Calculated properties

When LiTlCl2 (Cmcm) is calculated with LDA, the computed band gap is 3.05 eV. We ran PET-OMat-S+D3(BJ) (machine-learned potential) on trigonal magnesium cadmium zinc selenide Mg3Cd2ZnSe6 (P3m1, no. 156) and found that its single-crystal elastic constant C44 is 13.54 GPa, its νH is 0.362, its polycrystalline P-wave velocity is 4.011 km/s, its polycrystalline shear wave velocity is 1.865 km/s and its Debye temperature (elastic) is 210.3 K. We ran PBEsol on tetragonal WCo2Cu intermetallic (I4/mmm, no. 139) (fixed WRh2Cu cell) and found that its magnetic moment per atom is 0.00 μB/atom. We ran LDA on orthorhombic TaAlRu3 intermetallic (Cmcm, no. 63) and found that its cell volume per atom is 14.0 Å³ per atom. When InGa2B2P5 (R3m) is calculated with PET-MAD-S 1.6 (machine-learned potential), the lowest optical phonon frequency at Γ (imaginary shown as negative) is 55.63 1/cm. When rhombohedral As2 In5 N3 (R3m, no. 160) is calculated with HSE06, the computed band gap is 0.00 eV. We ran PBEsol on tetragonal CaRuZn2 intermetallic (P4/mmm, no. 123) and found that its cell volume per atom is 16.9 Å³ per atom. We ran PBEsol on orthorhombic Ca4 S2 Se1 Te1 (Pmmm, no. 47) and found that its polycrystalline shear wave velocity is 3.123 km/s and its Debye temperature (elastic) is 350.4 K. When Ru2Si (Fm-3m) (at 8 GPa) is calculated with MS1, the DOS within ~0.2 eV of EF is 1.042 states/eV per atom and the mean Fermi speed is 5.269 10⁵ m/s. When BSiSbN4 (R3) is calculated with PBEsol, the hole conductivity effective mass (directional harmonic mean) is 1.504 m_e. When trigonal NbWMo intermetallic (P3m1, no. 156) is calculated with PBEsol, the computed band gap is 0.00 eV. When hexagonal titanium silver nitride Ti3AgN (P6_3/mmc, no. 194) is calculated with PET-OMat-S (machine-learned potential), the incompressibility is 134 GPa. When Al4N2PAs (I-42m) is calculated with PET-OMat-S (machine-learned potential), the lowest optical phonon frequency at Γ (imaginary shown as negative) is 179.7 1/cm. We ran PBEsol on tetragonal Cl1 Sb1 Sr4 Te2 (I4/mmm, no. 139) (+2.4% biaxial strain in (100), no Poisson relaxation) (remark: doubtful) and found that its average ε∞ is 6.336 and its mean long-wavelength refractive index is 2.517. We ran AM05 on trigonal Mg3 Mn3 Se4 Te2 (P3m1, no. 156) (remark: not the ground state) and found that its magnetic moment per atom is 1.25 μB/atom. We ran TM on orthorhombic copper germanium sulphide (Cu2GeS3) (Imm2, no. 44) (uniaxially strained by -0.75% along [010]) and found that its computed band gap is 0.00 eV. Experimentally, unstrained Cu2GeS3 (Cc) has a band gap of 1.59 eV (exciton photoluminescence). When KTaAs2 (I-42d) (+1.6% biaxial strain in the (001) plane) is calculated with PBEsol (remark: without LO-TO splitting), the ω_max(Γ) is 295 1/cm. We ran HSE06 on RbSbTe2 (R-3m) and found that its ΔHf is -0.56 eV atom⁻¹. We ran r2SCAN on ScTaO4 (C2/m) and found that its cell volume per atom is 13.7 Å³ per atom. We ran r2SCAN on orthorhombic Cu2 O3 Si1 (Cmc2_1, no. 36) (remark: doubtful) and found that its lowest optical phonon frequency at Γ (imaginary shown as negative) is 31.77 1/cm, its average ε∞ is 3.942 and its mean long-wavelength refractive index is 1.985. When YGa (Cmcm) is calculated with HSE06, the ΔHf is -0.77 eV atom⁻¹. Experiment gives YGa (Cmcm) a formation enthalpy of -140 kJ/mol (powder, high-temperature direct synthesis calorimetry). We ran PBEsol on Ga5N2P3 (R3m) and found that its cell volume per atom is 16.4 Å³ per atom. We ran PET-MAD-S 1.6 (machine-learned potential) on VNbN2 (Pmm2) and found that its lowest optical phonon frequency at Γ (imaginary shown as negative) is 258.6 1/cm. When monoclinic Br1 I1 Sr1 (C2/m, no. 12) is calculated with AFQMC, the cohesive energy of the solid is 3.691 eV atom⁻¹.